| crystal | symmetry | case | method | result | experiment |
|---|---|---|---|---|---|
| Na₆H₂ClF₃ | Cm | - | PBEsol | Debye temperature ΘD from the average sound velocity 411.3 K | - |
| In₂HfC (indium hafnium carbide) | P6₃/mmc | - | PBEsol | mean density of states in a window of roughly ±0.2 eV centred on EF 0.814 states/eV per atom; arithmetic mean of the Voigt and Reuss shear moduli 36.13 GPa; Young's modulus E in the Hill approximation 97.15 GPa; elastic stiffness constant C11 147.8 GPa; elastic stiffness constant C12 81.19 GPa; elastic stiffness constant C13 73.78 GPa | - |
| L10 NiPt | P4/mmm | (100) biaxial strain, ε = +2.4% | HSE06 | net magnetic moment μ 0.75 μB per atom | unstrained Ni0.5Pt0.5 (alloy, Fm-3m): saturation moment per atom 0.22 μB (average moment per atom) |
| intermetallic La₄RhCu₃ | Pmm2 | - | HSE06 | cell volume per atom 25.3 Å³ per atom | - |